NbP2Sc in R3m by r2SCAN meta-GGA -> electronic density of states near the Fermi level (within about 0.2 eV) 0.073 states/eV per atom
AcGaF6 in R-3m by HSE06 hybrid DFT (remark: without LO-TO splitting) -> highest phonon wavenumber at q = 0 (without LO–TO splitting) 581 1/cm
Be2Zn2TeSe3 in Pm by HSE06 hybrid DFT -> theoretical Eg^dir 2.330 eV
stannite-type AZTS, -0.5% isotropic strain within the (110) plane by RS-DDH -> theoretical E_gap 1.4 eV
indium sesquioxide in C2/m, -1.5% strain applied along the [100] axis by r2SCAN meta-GGA (remark: without LO-TO splitting) -> highest phonon wavenumber at q = 0 (without LO–TO splitting) 662 1/cm; vs experiment: unstrained In2O3 (cubic bixbyite, Ia-3): highest zone-centre phonon 628 cm⁻¹ (powder, 300 K, Raman scattering)
Na2BaP2 in I4/mmm by HSE06 hybrid DFT -> formation energy per atom -0.7 eV atom⁻¹
Cd2MgS3 in P3m1, +3.6% isotropic strain within the (0001) plane by DFT (PBEsol) -> lattice parameter a 4.233 Å, c 9.661 Å, density 3.825 g/cc, avg. NN distance rNN 2.506 Å, minimum first-shell distance around Cd 2.539 Å, largest Cd–ligand distance in the first coordination shell 2.559 Å
ordered Ge0.25Si0.75O2 in Cmmm by DFT (PBEsol) -> average volume per atom 8 Å3/atom
CaCs2Te2 in Ibam by PET-OMAD-S (machine-learned potential) -> bulk modulus 13 GPa
CuO2P in I-42d by r2SCAN+D3(BJ)-ATM -> formation energy per atom -0.3 eV atom⁻¹
HfZr3Nb4N4 in I4mm by DFT (PBEsol) -> bulk modulus 217 GPa
NaN3 in C2/m by optPBE-vdW -> average volume per atom 14 Å3/atom
Pd2Zn3 in R-3m by r2SCAN meta-GGA -> electronic density of states near the Fermi level (within about 0.2 eV) 0.196 states/eV per atom
graphite (carbon) in P63/mmc, +2% strain applied along the [1-100] axis by HISS -> theoretical E_gap 0.0 eV; vs experiment: unstrained C (graphite, P63/mmc): band gap 0.0 eV (0 K)
CdCl6KTl in P312 by DFT (PBEsol) -> lowest zone-center optical phonon frequency (negative if imaginary) 45.08 1/cm, orientationally averaged electronic relative permittivity εr,∞ 3.132, directionally averaged long-wavelength refractive index 1.770
IrRh5W2 in Amm2 by HSE06 hybrid DFT -> formation energy per atom -0.4 eV atom⁻¹